Simulation summary

Crystal & Space group & Case & Method & Result & expt. \\
\hline
monoclinic Zn$_{6}$TeSO$_{4}$ & Cm, monoclinic & - & MACE-MPA-0 (machine-learned potential) & Hill-averaged shear modulus G$_{H}$ 30.57 GPa; polycrystalline Young's modulus (Hill) 82.15 GPa; highest Γ-point phonon frequency of the simulation cell 423.3 cm^-1; ΔE$_{mix}$ vs. Cmc21 Zn$_{3}$SO$_{2}$ and Cmc21 Zn$_{3}$TeO$_{2}$ 13.74 meV per atom; Hill-averaged Poisson ratio 0.344; longitudinal wave speed c$_{L}$ in a polycrystal 4.825 km s⁻¹ & - \\
InTe & P63/mmc & sheet, 1 layer & hybrid DFT (HSE06) & ionization potential 5.87 eV & - \\
monoclinic Mn$_{2}$SiGe & P2$_{1}$, monoclinic & - & DFT (PBE) & net spin moment 0.50 μB/atom & MnSi0.5Ge0.5 (alloy, B20 cubic chiral, P213): saturation moment per atom = 0.5 μB (high-field magnetization) \\
rhombohedral Ga$_{7}$P$_{4}$Sb$_{3}$ & R3, rhombohedral & - & DFT (PBE) & electron band mass 0.04 m₀ & - \\